First-principles data

GGA-PBEsol predicts that Ta2NbN3 (P-6) ((10-10) in-plane biaxial strain of +2%) has an average volume per atom of 11.5 Å^3/atom. AM05 predicts that ordered TlCl0.5Br0.5 (P4mm) (with the lattice vectors of Cs2ClBr) has a CBM effective mass of 0.71 m_0. GGA-PBE predicts that CdS (P6_3/mmc) ((11-20)-plane biaxial strain: +3%, cell clamped out of plane) has an E(ε) − E(0) of 17.30 meV per atom and a ⟨σ∥⟩ (tension positive) of 4.027 GPa. PBE+D3(BJ) gives cubic LaAlO3 (Pm-3m) ((111) in-plane biaxial strain of +1.5%) a CBM effective mass of 0.58 m_0. Measurements on unstrained C (diamond, Fd-3m) find an electronic permittivity of 5.5 and a refractive index of 2.4173 (298 K, type I). Measurements on unstrained C (graphite, P63/mmc) find a size of the birefringence of 0.5 (single crystal). GGA-PBEsol predicts that C (Fd-3m) ((111) in-plane biaxial strain of +0.5%) has a lowest optical-branch frequency at the BZ center (negative for an imaginary mode) of 1289 cm⁻¹, an average high-frequency dielectric constant of 5.889, a n∞ (orientational average) of 2.427 and an optical birefringence (extraordinary minus ordinary) of -0.012. SevenNet-l3i5 (machine-learned potential) predicts that Sc5InN6 (C2/m) ((001) in-plane biaxial strain of +1%) has an average volume per atom of 11.9 Å^3/atom. In the lab, EuO (Fm-3m) shows an ordered moment of 6.9 μB (rock salt, for Eu). GGA-PBE predicts that rock-salt EuO has an average Fermi velocity of 1.364 10⁵ m/s and a maximum spin magnetic moment on a single atom of 6.572 μB. GGA-PBEsol gives CuTiO2 (R-3m) (+4.5% biaxial strain in the (0001) plane) a cell parameter along the c axis of 17.38 Å, a ρ_calc of 5.120 g/cm³, a mean nearest-neighbour (NN) spacing of 1.894 Å, a minimum first-shell coordination distance d_min of O of 1.842 Å, a distance from O to its farthest first-shell neighbor of 2.050 Å and a strain along the (0001) plane normal of -2.813 %. GGA-PBE gives LaTiPt2 (Fm-3m) (remark: not the ground state) a density of electronic states g(E) within roughly 0.2 eV on either side of the Fermi level of 1.336 states/eV per atom, an average Fermi velocity of 2.999 10⁵ m/s and a spin polarisation of the electronic states near the Fermi level of 50.77 %. HSE gives Ti3ZrO8 (Pm) a calculated lowest direct bandgap of 4.767 eV. PBE0@PBE gives ordered InTe0.5Se0.5 (R3m) (under 8 GPa pressure) a calculated energy band gap of 1.41 eV. Measurements on CsGeI3 (R3m) find a band gap of 1.6 eV. HSE06@PBE predicts that CsGeI3 (P2_1/m) has a calculated lowest direct bandgap of 3.369 eV.